DFT results

Crystal & Symmetry & Case & Method & Remark & Result & measured \\
\hline
Nb$_2$V$_3$Al & R-3m & neutral aluminum antisite on the niobium site, calculated in a cell of 24 atoms & r2SCAN & - & mean radial displacement of the defect's first coordination shell (positive outward) 0.026 Å; maximum change in position of a host atom 0.063 Å & - \\
full-Heusler Co$_2$MnGa(110) surface & - & 8.0 Å slab & vdW-DF-cx & - & workfunction 4.6 eV & - \\
Ti$_4$CrN$_5$ & R-3m & neutral titanium monovacancy (site 1 of 2), 40 atoms per supercell, pure elements as reference & PBEsol & - & E$_f$ 3.7 eV & - \\
Nb3WSeTe7 & Cm & Ta substituting for Nb (site 2 of 3), 1 in 9 & BEEF-vdW & doubtful: it includes the strain energy of another functional's geometry & ΔE$_{sub}$ 0.4 eV & - \\
AgCuHgSiSe$_4$ & I-4 & gold dopant on a mercury site, 1 in every 4 substituted & r2SCAN+D3(BJ) & doubtful: it includes the strain energy of another functional's geometry & ΔE$_{sub}$ 0.8 eV & - \\
Cs$_2$Li$_2$HfSe$_4$ & C222 & strontium dopant on a cesium site, 1 in every 8 substituted & HSE06 & - & calculated largest gap near E$_F$ 2.920 eV; calculated E$_{LUMO}$ − E$_{HOMO}$ 0.270 eV; M$_{tot}$ per cell 1 μB; maximum atom-resolved spin moment 0.143 μB & - \\
SrSnS$_2$(010) surface & P2$_1$/m & 8.3 Å slab & HSE06 & - & EA 2.9 eV & - \\
TaTe4 & P4/mcc & Nb substituting for Ta, 1 in 8 & r2SCAN & - & unit-cell parameter a 6.626 Å; c 6.927 Å; average bond length at the dopant site (8 nearest neighbors) 2.903 Å; change in average atomic volume 0.008 % & - \\
Ba$_3$Au$_2$Ge$_4$ & C2/m & - & PET-OMat-S (machine-learned potential) & - & enthalpy of formation -0.6 eV atom⁻¹ & - \\
TiMoSn & I4/mmm & - & LDA & - & density of states within about 0.2 eV of the Fermi energy 0.782 states/eV per atom & - \\
cubic CeO$_2$(110) surface & - & 9.5 Å slab & PBEsol & - & calculated direct band gap 1.585 eV & bulk CeO2 (cubic fluorite, Fm-3m): smallest direct gap = 3.27 eV (powder, UV-vis absorption) \\
YPtAs & P6$_3$/mmc & hafnium dopant on an yttrium site (site 1 of 2), 1 in every 12 substituted & r2SCAN & - & unit-cell parameter a 4.256 Å; c 15.28 Å; average bond length at the dopant site (12 nearest neighbors) 3.070 Å; change in average atomic volume -1.129 % & - \\